{"compound": "Hf2 S6 Sn1", "space_group": "P-3m1, No. 164", "system": "at p = 1.5 GPa", "method": "HSE06+D3", "cell volume per atom [A^3/atom]": 21.7}
{"compound": "matlockite-type BaFCl", "system": "[001], [110] shear strain component = +1.2%", "method": "HLE16", "average ε_∞": 2.464, "zero-frequency electronic refractive index (directional average)": 1.570, "experiment": "unstrained BaFCl (tetragonal, P4/nmm): refractive index 1.64 (at 589 nm, single index listed)"}
{"compound": "N2 O3 Ti3", "space_group": "Cmcm, No. 63", "method": "DFT-HSE06", "cell volume per atom [A^3/atom]": 11.3}
{"compound": "ordered In0.5Ga0.25Al0.25P0.75As0.25", "space_group": "Cm, No. 8", "method": "PBE0", "calculated band-gap energy [eV]": 2.46}
{"compound": "Al3 Fe6 Si2 V1", "space_group": "Cmmm, No. 65", "system": "-0.8% [001] uniaxial strain", "method": "DFT-r2SCAN", "cell volume per atom [A^3/atom]": 10.9}
{"compound": "GaB2N2P", "space_group": "I-4m2", "system": "-0.5% biaxial strain in the (110) plane", "method": "DD-r²SCANH", "calculated band-gap energy [eV]": 2.01}
{"compound": "2H-WTe2", "space_group": "P63/mmc, No. 194", "method": "DFT-HSE06", "calculated direct gap E_g,dir [eV]": 1.354}
{"compound": "CsCaBN2", "space_group": "I-4m2", "method": "DFT-PBEsol", "cell volume per atom [A^3/atom]": 24.0}
{"compound": "BaSr2CaTe4", "space_group": "Cmmm", "method": "DFT-HSE06", "calculated direct gap E_g,dir [eV]": 2.354}
{"compound": "F6 Mn1 Pb1", "space_group": "R-3m, No. 166", "method": "PET-OMat-S (machine-learned potential)", "lowest zone-centre optic mode frequency (negative when imaginary) [cm⁻¹]": -36.39}
{"compound": "Ir3Te8", "space_group": "R-3", "method": "DFT-PBEsol", "remark": "doubtful: two programs disagree under PBEsol", "formation energy per atom [eV/atom]": -0.27}
{"compound": "Hf1 Te6 Ti2", "space_group": "P-31m, No. 162", "method": "rVV10", "lowest zone-centre optic mode frequency (negative when imaginary) [cm⁻¹]": 64.79}
{"compound": "PbTe2", "space_group": "I4/mcm", "system": "+6.75% shear strain between [110] and [001]", "method": "GFN1-xTB (tight binding)", "lowest zone-centre optic mode frequency (negative when imaginary) [cm⁻¹]": -55.72}
{"compound": "Cs1 H1 Te1", "space_group": "P21/m, No. 11", "method": "DFT (LDA)", "effective mass of electrons [m_0]": 0.33}
{"compound": "hexagonal InN", "system": "-1.6% [11-20] uniaxial strain", "method": "PBE0", "cell volume per atom [A^3/atom]": 15.4, "experiment": "unstrained InN (P63mc): volume 15.39 Å³/atom (diffraction)"}
{"compound": "beta-GaSe", "space_group": "P63/mmc, No. 194", "method": "rVV10", "calculated band-gap energy [eV]": 0.23, "experiment": "band gap 2.0 eV"}